First-principles data

Compound  Symmetry  System  experiment  Method  Remark  Maximum zone-center phonon frequency (no LO-TO splitting) [cm^-1]
NaLiCuPS4  #82  biaxial ε∥ = +1.6%, (001) plane  -  PBEsol  without LO-TO splitting  515
K3ZnF6  P-1  +3% biaxial strain in the (001) plane, other dimensions held  -  PBEsol  without LO-TO splitting  417
CdZn3Se2STe  #8  -  -  r²SCAN  without LO-TO splitting  269
CdMgZnSSe2  Cc  +1.5% uniaxial strain along [010], other dimensions held  -  r²SCAN  without LO-TO splitting  329
Nb4B2SnSe  P-6m2  on the lattice of Nb4B2SnS  -  HSE06  without LO-TO splitting  682
SrPd2Al  #59  -  -  PET-OMat-S (machine-learned potential)  without LO-TO splitting  300
MgZr2Rh  P4mm  -  -  PBEsol  without LO-TO splitting  284
zinc-blende ZnSe  #216  uniaxial [110] strain of +2.25%, laterally clamped  unstrained ZnSe (zinc blende, F-43m): highest zone-centre phonon = 205 cm⁻¹ (powder, 300 K, Raman scattering)  r²SCAN  without LO-TO splitting  199
Ga4AsPSb2  #82  uniaxial strain ε = +0.5% along [100]  -  r²SCAN  without LO-TO splitting  340
MgRhCuSn  #216  -  -  HSE06  without LO-TO splitting  263
Ge5SiN8  F-43m  +0.75% biaxial strain in the (111) plane  -  r²SCAN  without LO-TO splitting  866
AgCu  #141  -  -  SevenNet-l3i5 (machine-learned potential)  without LO-TO splitting  189
Si5C3Ge2  #119  biaxial ε∥ = +0.8%, (001) plane  -  PET-OMAD-S (machine-learned potential)  without LO-TO splitting  713
AgGaSSe  #12  -  -  rVV10  without LO-TO splitting  363
Ba6PtAg  #38  fixed Ca6PtAg cell  -  PBEsol  without LO-TO splitting  120
In2TeS4  C2/m  -  -  HSE06+D3  without LO-TO splitting  360
MgZn2WAs4  #121  -  -  PBEsol  without LO-TO splitting  272
ScAuAg  #107  uniaxial strain ε = +2% along [110]  -  PBEsol  without LO-TO splitting  224
chalcopyrite CuGaS2  I-42d  -1% uniaxial strain along [110]  unstrained CuGaS2 (chalcopyrite, I-42d): highest zone-centre phonon = 372 cm⁻¹ (Raman spectroscopy)  PBEsol  without LO-TO splitting  359
NbIn3  #139  -  -  BEEF-vdW  without LO-TO splitting  169
Ba6NaCd2In3  #71  -  -  PBEsol  without LO-TO splitting  128
fct CoPt  -  uniaxial strain ε = -2.4% along [110]  -  MEAM (force field)  without LO-TO splitting  222
CdScAsS  #160  -  -  r²SCAN  without LO-TO splitting  337
AlSiTe3  #12  biaxial ε∥ = +1.5%, (001) plane  -  LDA  without LO-TO splitting  498